First-principles data

formula, space group, case, theory, remark, result, observed
antiperovskite CInTi3, -, -, PBE, -, density of states within about 0.2 eV of the Fermi level 0.701 states/eV per atom, -
MgSe4SnZn, "C2/m, no. 12", -, SevenNet-0 (machine-learned potential), -, energy of formation -0.58 eV/atom, -
GeO8Si3, "C2, no. 5", -, optB88-vdW, -, hole mass (harmonic mean over directions) 2.456 m_e, -
RuNiSi4, R-3m, at 4.5 GPa, PBEsol, -, density of states within about 0.2 eV of the Fermi level 0.338 states/eV per atom, -
PbGe2SiO8, P3m1, -, PBEsol, -, energy of formation -1.51 eV/atom, -
BaF4Sr, "P4/mmm, no. 123", -, PBE, -, volume 18.6 Å³/atom, -
SiTi, "F-43m, no. 216", at 12 GPa, MACE-MPA-0 (machine-learned potential), without LO-TO splitting, top optical phonon 408 cm-1, -
LaPd2Sb2, P4/nmm, +1% biaxial strain in the (100) plane, r2SCAN, -, lattice constant c 10.52 Å; density 8.553 g/cm³; mean distance to the nearest neighbour 2.801 Å; shortest distance from Sb to its first shell of neighbours 2.616 Å; longest distance from Sb to its first shell of neighbours 2.706 Å; strain normal to the (100) plane -1.365 %, "unstrained LaPd2Sb2 (P4/nmm): a = 4.568, c = 10.266 Å (polycrystal)"
As3Ga4P, "I-42m, no. 121", -3% biaxial strain in the (001) plane, HSE06@PBE, -, calculated band gap 1.38 eV, "As3Ga4P (alloy, F-43m): band gap = 1.72 eV (film, photoluminescence)"
CdHgSTe, "P3m1, no. 156", -, Stillinger-Weber (force field), -, elastic constant C44 21.16 GPa, -
CaGe2Mn2, "I4/mmm, no. 139", -, vdW-DF2, -, net moment 0.89 μB/atom, -
MoS2, -, "isolated sheet, +3% uniaxial strain along a shortest lattice vector", PET-OMAD-S (machine-learned potential), -, "energy relative to the unstrained cell 8.857 meV/atom; uniaxial stress, positive in tension 3.302 N/m", -
As2MnNiSr, "I-4m2, no. 119", -, r2SCAN, -, density of states within about 0.2 eV of the Fermi level 0.479 states/eV per atom; spin polarisation near the Fermi level 65.16 %; largest spin moment on one atom 3.646 μB, -
O9Pb3TiZr2, "Cmmm, no. 65", -, r2SCAN, -, volume 13.8 Å³/atom, -
CdO2Zn, "P3m1, no. 156", -, MACE-MPA-0 (machine-learned potential), -, volume 14.6 Å³/atom, -
IrNi2PtSi4, "Pm, no. 6", -2.4% biaxial strain in the (100) plane, MACE-MPA-0 (machine-learned potential), -, volume 13.2 Å³/atom, -
Ga2InSb3, "I-4m2, no. 119", -, PET-OMAD-S+D3(BJ) (machine-learned potential), -, lowest optical phonon at the zone centre (negative if imaginary) 38.90 cm⁻¹, -
AlAs3GaIn, "Imm2, no. 44", -, PBEsol, -, energy of formation -0.30 eV/atom, -
HfO6Pb2Zr, "Cm, no. 8", -, mBJ, doubtful, hole mass (harmonic mean over directions) 0.959 m_e, -
AsLi2NPb, "P4/mmm, no. 123", -, optB88-vdW, without LO-TO splitting, top optical phonon 528 cm-1, -
AsCaIMg, "Pmm2, no. 25", -, TASK, -, calculated band gap 2.75 eV, -
Ga4TeSe3, P-3m1, P-3m1 order with 17% unlike pairs, HSE06@PBE, -, calculated band gap 1.08 eV, -
MoRu3, P63/mmc, -1.5% biaxial strain in the (0001) plane, r2SCAN, -, volume 13.7 Å³/atom, -
NbO4Y, "Cmmm, no. 65", at 6 GPa, LAK, -, mean electron mass 0.91 m_e, -
NbO6Pb2Sb, "Amm2, no. 38", +2% biaxial strain in the (010) plane, RPBE, -, calculated band gap 1.87 eV, -
Mo2S3Se, "P3m1, no. 156", "-3% uniaxial strain along [0001], other dimensions held", PBE+D3(BJ), -, "hole mass (harmonic mean over directions) 0.641 m_e; energy relative to the unstrained cell 4.428 meV/atom; uniaxial stress, positive in tension -2.615 GPa", -
Si2CGe, Cm, -2.4% biaxial strain in the (010) plane, PBEsol, -, lattice constant a 18.09 Å; lattice constant b 3.478 Å; lattice constant c 5.851 Å; density 4.022 g/cm³; mean distance to the nearest neighbour 2.027 Å; shortest distance from C to its first shell of neighbours 1.867 Å, -
GaInN2, "R-3m, no. 166", -, TPSS, -, mean electron mass 0.09 m_e, -
CsMn2P2, "I4/mmm, no. 139", spins ferromagnetic, WC, -, density of states within about 0.4 eV of the Fermi level 0.677 states/eV per atom; spin polarisation near the Fermi level -59.09 %; largest spin moment on one atom 1.738 μB, "CsMn2P2 (I4/mmm): ordered moment = 2.94 μB (for Mn, 3.5 K, neutron powder diffraction)"
Mg2S3SeZn2, "Amm2, no. 38", +1% biaxial strain in the (100) plane, PW91, -, mean electron mass 0.19 m_e, -
Ca4NSbBr2, I-4m2, at 3 GPa, revPBE+D3(BJ), doubtful, hole mass (harmonic mean over directions) 0.846 m_e, -
HfS4Ti, "P-3m1, no. 164", -2% biaxial strain in the (0001) plane, rev-vdW-DF2, -, lowest optical phonon at the zone centre (negative if imaginary) 34.94 cm⁻¹, -